Formula & Space group & System & Method & Mean atomic volume [Å³ per atom] & lab value \\
\hline
HfTaTeSSe2 & C2/m & - & rev-vdW-DF2 & 24 & - \\
B1 ZnO & - & -1.5% uniaxial strain along [111] & rigid-ion Morse (force field) & 9 & unstrained ZnO (P63mc): volume = 11.90 Å³/atom (298 K, diffraction) \\
Rb2LiAsF6 & Fm-3m & -3.6% uniaxial strain along [001] & PET-OMat-S+D3(BJ) (machine-learned potential) & 15 & - \\
BaCaHg2Bi4 & Imma & - & DFT-PBEsol & 29 & - \\
Fe7Al2 & P-3m1 & at 10 GPa & MEAM (force field) & 11 & - \\
YSc2ZnN & P4/mmm & - & mBEEF & 19 & - \\
SrMg2Hg6 & Immm & - & DFT-r2SCAN & 25 & - \\
Sr2HgGe & P4/mmm & P4/mmm order with 33% unlike pairs & DFT-PBEsol & 29 & - \\